{"formula": "LuAgCuZn3", "sg": "Amm2", "xc": "DFT (PBEsol)", "computed energy gap [eV]": 0.0}
{"formula": "ZnGa2GeN4", "sg": "I-42m", "expt.": "ZnGa2GeN4 (alloy, P63mc): band gap = 3.02 eV", "xc": "HSE06 hybrid DFT", "computed energy gap [eV]": 3.0}
{"formula": "nickel diselenide", "sg": "P-3m1", "case": "-1.2% biaxial strain in the (0001) plane", "xc": "HISS+SOC", "computed energy gap [eV]": 0.0}
{"formula": "InAl3N3As", "sg": "Pm", "case": "at 16 GPa", "xc": "rMS-RPBEl", "computed energy gap [eV]": 0.0}